Calculated properties

monoclinic WNbTa4 (C2/m, no. 12), +0.8% equibiaxial strain in (010) | GGA-PBEsol | density of states within about 0.2 eV of the Fermi level 1.139 states/eV per atom | energy relative to the unstrained cell 1.958 meV/atom | mean in-plane stress, positive in tension 2.289 GPa
tetragonal GaY2 (I4/mmm, no. 139) | SCAN | density of states within about 0.2 eV of the Fermi level 0.818 states/eV per atom | mean Fermi velocity 3.043 10⁵ m/s
cubic Co4AlTi (F-43m, no. 216) | PBEsol+SOC | density of states within about 0.2 eV of the Fermi level 1.345 states/eV per atom | largest spin moment on one atom 0.850 μB | largest orbital moment on one atom, in size 0.053 μB
Mn2AlB2 MAB phase (Cmmm), +2% uniaxial strain along [100] | HSE | density of states within about 0.2 eV of the Fermi level 0.104 states/eV per atom | spin polarisation near the Fermi level 93.78 % | largest spin moment on one atom 0.627 μB | energy relative to the unstrained cell 4.947 meV/atom | uniaxial stress, positive in tension 8.898 GPa; vs measured: unstrained Mn2AlB2 (Cmmm): ordered moment 0.71 μB (for Mn, at 1.6 K, by neutron diffraction)
SrIrPdGa2 (I-4m2) | SOGGA | density of states within about 0.2 eV of the Fermi level 0.451 states/eV per atom
Mg2RuCd (Imm2), on the lattice of Mg2RuIn | r²SCAN | density of states within about 0.2 eV of the Fermi level 0.516 states/eV per atom | mean Fermi velocity 4.780 10⁵ m/s | Drude plasma energy (mean over directions) 4.523 eV | resistivity times mean free path, ρλ (mean over directions) 12.63 10⁻¹⁶ Ω m²
orthorhombic NbAsS (Immm, no. 71), lattice fixed to that of NbPS | r²SCAN | density of states within about 0.2 eV of the Fermi level 0.643 states/eV per atom
trigonal Mo6Ta2Zr (P-31m, no. 162) | DFT-LDA | density of states within about 0.2 eV of the Fermi level 0.630 states/eV per atom
tetragonal AgAu2 (I4/mmm, no. 139) | r²SCAN | density of states within about 0.2 eV of the Fermi level 0.260 states/eV per atom | mean Fermi velocity 12.72 10⁵ m/s | Drude plasma energy (mean over directions) 8.283 eV | Drude plasma energy (in the basal plane) 8.064 eV | Drude plasma energy (along c) 8.705 eV | resistivity times mean free path, ρλ (mean over directions) 9.764 10⁻¹⁶ Ω m²
Cd2InN (P63/mmc) | rMS-RPBEl | density of states within about 0.2 eV of the Fermi level 0.461 states/eV per atom
hexagonal PtTiSi (P63mc, no. 186) | HSEsol | density of states within about 0.2 eV of the Fermi level 0.245 states/eV per atom
MoPt2-type Ni2V, +1% axial strain in the [001] direction | vdW-DF3-opt2 | density of states within about 0.2 eV of the Fermi level 0.866 states/eV per atom | mean Fermi velocity 3.457 10⁵ m/s | energy relative to the unstrained cell 0.832 meV/atom | uniaxial stress, positive in tension 2.625 GPa